Compound & Symmetry & System & experiment & Theory & Remark & Result \\
\hline
MgAl & R-3m & under uniaxial strain of -3% in the [1-100] direction & - & PET-OMat-S (machine-learned potential) & - & lowest optical phonon at the zone centre (negative if imaginary) 139.5 cm⁻¹ \\
In$_5$GaP$_6$ & P3m1 & under uniaxial strain of -0.75% in the [0001] direction & - & HSE06@PBE & - & calculated smallest direct gap 1.218 eV \\
W$_2$MoS$_3$Se$_3$ & - & 2D form, uniaxial strain ε$_{yy}$ = -1.2%, y in-plane and ⊥ shortest lattice vector & - & PBEsol & - & energy relative to the unstrained cell 1.969 meV/atom; uniaxial stress, positive in tension -1.632 N/m \\
phenacite-type Ge$_3$N$_4$ & - & P63/m symmetry prior to optimization & - & LDA & - & volume 12.3 Å³ per atom \\
CoCu$_3$Al$_3$ & Imm2 & (100)-plane biaxial strain: +1.5% & - & MACE-MPA-0 (machine-learned potential) & - & volume 13.0 Å³ per atom \\
MgRhAs2 & R3m & - & - & PET-OMat-S (machine-learned potential) & - & volume 23.7 Å³ per atom \\
NaVO$_2$ & C2/m & +1% (001) biaxial strain, out-of-plane dimension fixed & unstrained NaVO2 (C2/m): ordered moment 0.98 μB (powder, for V) & PBEsol & - & density of states within about 0.4 eV of the Fermi level 0.573 states/eV per atom; largest spin moment on one atom 1.528 μB; energy relative to the unstrained cell 1.664 meV/atom; mean in-plane stress, positive in tension 2.983 GPa \\
CrNbS$_2$Se$_2$ & P3m1 & - & - & rev-vdW-DF2 & - & formation energy -0.80 eV per atom \\
InAlO$_3$ & P6$_3$/mmc & - & - & HSEsol & - & calculated smallest direct gap 4.258 eV \\
ZrWSe$_4$ & P2/m & - & - & GFN1-xTB (tight binding) & doubtful: it relaxed to a cell whose proportions differ from the given one's by over 8% & lowest optical phonon at the zone centre (negative if imaginary) -58.51 cm⁻¹ \\
MoSSe & P3m1 & -0.75% biaxial strain in the (0001) plane & - & GFN1-xTB (tight binding) & doubtful: it relaxed to a cell whose proportions differ from the given one's by over 8% & hole mass (harmonic mean over directions) 1.425 m_e; energy relative to the unstrained cell 1.136 meV/atom; mean in-plane stress, positive in tension -1.294 GPa \\
YScAl$_2$N$_4$ & P2/m & (001)-plane biaxial strain: -0.5% & - & LDA & - & energy relative to the unstrained cell 0.930 meV/atom; mean in-plane stress, positive in tension -2.705 GPa \\
IrPtO$_4$ & Cmmm & under uniaxial strain of -1% in the [100] direction & - & PBE & - & longest distance from O to its first shell of neighbours 2.042 Å; mean transverse strain 0.179 % \\
ordered Mg$_{0.6}$Zn$_{0.4}$O & R-3m & (0001)-plane biaxial strain: -3% & - & r2SCAN & - & calculated band gap 3.02 eV \\
Ru$_3$Co & Pmm2 & - & - & PET-OMat-S (machine-learned potential) & - & formation energy 0.09 eV per atom \\
sinoite (Si$_2$N$_2$O) & - & - & - & revPBE+D3 & - & mean electron effective mass 0.62 electron masses \\